First-principles data

Si3CGe2 [Imm2], +1% uniaxial strain along [010] by GFN1-xTB (tight binding) => volume 18 Å³ per atom
Ca6As2Cl3Br3 [Pmmm], -4.5% biaxial strain in the (001) plane by PBEsol => volume 25 Å³ per atom
Ca2TiSnO6 [P4/mmm] by r2SCAN => volume 12 Å³ per atom
NbMnFe4 [P-6m2], +1% biaxial strain in the (0001) plane by PET-OMat-S (machine-learned potential) => volume 13 Å³ per atom
HfWO5 [Pmn21] by PBE => volume 15 Å³ per atom
In2PAs [P3m1] by PET-OMat-S+D3(BJ) (machine-learned potential) => volume 27 Å³ per atom
Cd3Se3O10 [P21], -4.5% biaxial strain in the (010) plane by PBEsol => volume 14 Å³ per atom; vs observed: unstrained Cd3Se3O10 (P21): volume 14.24 Å³/atom (293 K, diffraction)
Fe2Co3Ni3 [Pmmm], +1.5% biaxial strain in the (001) plane by MEAM (force field) => volume 11 Å³ per atom